Computed values

| Crystal | Functional | Computed minimum direct band gap [eV] | expt. |
|---|---|---|---|
| xenotime YPO4 | HSE06 hybrid DFT | 8.04 | optical gap = 8.55 eV (powder, 7 K, exciton peak in VUV luminescence excitation spectrum) |